Computed values

compound, symmetry, system, theory, calculated Eg [eV], expt.
YPb₂TaO₆, P4/mmm, -, mBJ, 2.9, -
Mo2Se3Te, P3m1, -1.5% biaxial strain in the (0001) plane, DFT (LDA), 0.6, "Mo2Se3Te (alloy, P63/mmc): optical gap 1.42 eV (1 layer, photoluminescence peak)"
HfPtS4, P2/m, -3.6% biaxial strain in the (100) plane, GW (G₀W₀@PBE), 1.3, -
rock-salt cadmium telluride, Fm3̄m, -, PBE+SOC, 0.0, "CdTe (cubic, F-43m): band gap 1.45 eV"
BaMgTe₄, P2₁/c, -, DFT (LDA), 0.9, -
TiMoN₂, P6̄m2, at 4 GPa, LDA+SOC, 0.0, -
W₂Mo₂BP, P2₁, "ε_[100] = +0.5%, uniaxial", optB86b-vdW, 0.0, -
TaVO₅, P2₁/m, -3% (010) biaxial strain, DFT-r2SCAN, 1.7, -